Calculated properties

We ran r²SCAN on VRh (space group P2/m, #10) (+1% (001) biaxial strain) and found that its density of states within about 0.2 eV of the Fermi level is 0.718 states/eV per atom, its energy relative to the unstrained cell is 3.717 meV/atom and its mean in-plane stress, positive in tension is 4.225 GPa.
When Co5Al4Ge (space group P4/mmm, #123) (+1% uniaxial strain parallel to [001]) is calculated with PBEsol, the density of states within about 0.2 eV of the Fermi level is 0.499 states/eV per atom, the spin polarisation near the Fermi level is 23.51 %, the largest spin moment on one atom is 0.557 μB, the energy relative to the unstrained cell is 0.527 meV/atom and the uniaxial stress, positive in tension is 1.718 GPa.
We ran rev-vdW-DF2 on NbS (space group P-6m2, #187) and found that its density of states within about 0.2 eV of the Fermi level is 0.633 states/eV per atom and its mean Fermi velocity is 5.580 10⁵ m/s.
When beta-MnB (+2% (100) biaxial strain) is calculated with r2SCAN+rVV10, the density of states within about 0.2 eV of the Fermi level is 0.213 states/eV per atom, the spin polarisation near the Fermi level is -18.71 % and the largest spin moment on one atom is 2.236 μB.
When CaRhNiGa2 (space group I-4m2, #119) is calculated with HSEsol, the density of states within about 0.2 eV of the Fermi level is 0.327 states/eV per atom.
When NiSn (space group P6_3/mmc, #194) (+1.5% strain along [0001], no Poisson relaxation) is calculated with LDA (VWN), the density of states within about 0.2 eV of the Fermi level is 0.546 states/eV per atom and the mean Fermi velocity is 6.772 10⁵ m/s.
We ran LDA on Nb4N5 (space group I4/m) and found that its density of states within about 0.2 eV of the Fermi level is 0.218 states/eV per atom.
When L21 TiCu2Al (+1.5% uniaxial strain parallel to [110]) is calculated with AM05, the density of states within about 0.2 eV of the Fermi level is 0.428 states/eV per atom, the mean Fermi velocity is 4.888 10⁵ m/s, the energy relative to the unstrained cell is 1.439 meV/atom and the uniaxial stress, positive in tension is 2.564 GPa.
When Ta6RuCo (space group Pm-3) is calculated with PBEsol, the density of states within about 0.2 eV of the Fermi level is 0.690 states/eV per atom, the shear modulus (Hill average) is 106.4 GPa, the Young's modulus (Hill average) is 277.6 GPa, the elastic constant C11 is 464.5 GPa, the elastic constant C12 is 123.7 GPa and the elastic constant C44 is 76.83 GPa.
We ran rev-vdW-DF2 on Mg2CdNi3Zn2 (space group Immm, #71) (lattice parameters set to Mg2CdPd3Zn2 values) and found that its density of states within about 0.2 eV of the Fermi level is 0.411 states/eV per atom.
When CaCu2InS4 (space group I-42m, #121) is calculated with vdW-DF-cx, the density of states within about 0.2 eV of the Fermi level is 0.249 states/eV per atom.
We ran PBEsol+SOC on Ti2FeIr2NiAl2 (space group P-4m2, #115) and found that its density of states within about 0.2 eV of the Fermi level is 0.566 states/eV per atom.
We ran MS1 on HfZn3Ga3 (space group R-3m) and found that its density of states within about 0.2 eV of the Fermi level is 0.288 states/eV per atom.
We ran r²SCAN on Zr2InN (space group P63/mmc) (+0.75% biaxial strain in the (0001) plane) and found that its density of states within about 0.2 eV of the Fermi level is 0.412 states/eV per atom, its energy relative to the unstrained cell is 1.475 meV/atom and its mean in-plane stress, positive in tension is 1.792 GPa.
When ScZrCuZn (space group P4mm, #99) (lattice parameters set to ScZrAuZn values) is calculated with WC, the density of states within about 0.2 eV of the Fermi level is 1.272 states/eV per atom and the mean Fermi velocity is 1.800 10⁵ m/s.
We ran LDA (VWN) on InBiO2 (space group P6_3/mmc, #194) (-3.6% (11-20) biaxial strain) and found that its density of states within about 0.2 eV of the Fermi level is 0.149 states/eV per atom.
In experiments on ZrN (Fm-3m), the plasma energy is 8.07 eV (film, 295 K, Drude-Lorentz fit to published optical spectra) and the plasma energy is 7.35 eV (film, 295 K, Drude-Lorentz fit to published optical spectra). We ran r2SCAN+D3(BJ) on rocksalt ZrN (space group Fm-3m, #225) ((111) plane strained biaxially by +3%, remaining dimensions unchanged) and found that its density of states within about 0.2 eV of the Fermi level is 0.339 states/eV per atom, its mean Fermi velocity is 9.900 10⁵ m/s, its Drude plasma energy (mean over directions) is 8.498 eV, its Drude plasma energy (in the basal plane) is 8.485 eV, its Drude plasma energy (along c) is 8.523 eV and its resistivity times mean free path, ρλ (mean over directions) is 6.987 10⁻¹⁶ Ω m².
We ran SCAN+rVV10 on ZrAuCd4 (space group P6/mmm) and found that its density of states within about 0.2 eV of the Fermi level is 0.440 states/eV per atom.
When Ni2AuIn2 (space group P3m1, #156) is calculated with SG4, the density of states within about 0.2 eV of the Fermi level is 0.520 states/eV per atom.
We ran r2SCAN+SOC on TaSnSSe3 (space group P3m1) and found that its density of states within about 0.2 eV of the Fermi level is 0.470 states/eV per atom.
We ran HSE03 on tetragonal YC2 (space group I4/mmm) and found that its density of states within about 0.2 eV of the Fermi level is 0.226 states/eV per atom and its mean Fermi velocity is 10.30 10⁵ m/s.
When ReNi8 (space group I4/mmm) is calculated with optB86b-vdW+SOC, the density of states within about 0.2 eV of the Fermi level is 1.258 states/eV per atom.
We ran SG4 on Ta4CoSi (space group I422) (+1.6% uniaxial strain along [110], other dimensions held) and found that its density of states within about 0.2 eV of the Fermi level is 0.914 states/eV per atom, its energy relative to the unstrained cell is 4.744 meV/atom and its uniaxial stress, positive in tension is 6.065 GPa.
When CSi2 (space group I-4m2, #119) is calculated with PBEsol, the density of states within about 0.2 eV of the Fermi level is 0.219 states/eV per atom, the shear modulus (Hill average) is 71.93 GPa, the Young's modulus (Hill average) is 187.1 GPa, the elastic constant C11 is 212.2 GPa, the elastic constant C12 is 107.3 GPa and the elastic constant C13 is 125.0 GPa.
When PdF3 (space group R-3c, #167) (+1.8% shear deformation between [1-100] and [11-20]) is calculated with r2SCAN+SOC, the density of states within about 0.2 eV of the Fermi level is 0.559 states/eV per atom.
When MgPt5As (space group P4/mmm) is calculated with HSE06, the density of states within about 0.2 eV of the Fermi level is 0.328 states/eV per atom.
When Ta2Ti2CN3 (space group Pm, #6) (lattice parameters set to Ta2W2CN3 values) is calculated with LAK, the density of states within about 0.2 eV of the Fermi level is 0.236 states/eV per atom, the spin polarisation near the Fermi level is -11.44 % and the largest spin moment on one atom is 0.754 μB.
We ran r²SCAN on ZrTa2C (space group Cmmm, #65) (-1% (001) biaxial strain) and found that its density of states within about 0.2 eV of the Fermi level is 0.498 states/eV per atom, its mean Fermi velocity is 4.078 10⁵ m/s, its energy relative to the unstrained cell is 4.594 meV/atom and its mean in-plane stress, positive in tension is -4.603 GPa.
We ran optB86b-vdW on Zr4RhCu (space group Cmmm, #65) and found that its density of states within about 0.2 eV of the Fermi level is 0.582 states/eV per atom.
We ran PBEsol on Zr4C2SSe (space group P-6m2, #187) and found that its density of states within about 0.2 eV of the Fermi level is 0.200 states/eV per atom, its shear modulus (Hill average) is 119.2 GPa, its Young's modulus (Hill average) is 290.9 GPa, its elastic constant C11 is 304.1 GPa, its elastic constant C12 is 93.41 GPa and its elastic constant C13 is 111.4 GPa.
When ZrGaAl2 (space group I4/mmm, #139) (at a pressure of 10 GPa) is calculated with vdW-DF3-opt1, the density of states within about 0.2 eV of the Fermi level is 0.297 states/eV per atom and the mean Fermi velocity is 6.773 10⁵ m/s.
We ran HSE06 on Zn2PtAg (space group P4/mmm, #123) and found that its density of states within about 0.2 eV of the Fermi level is 0.174 states/eV per atom.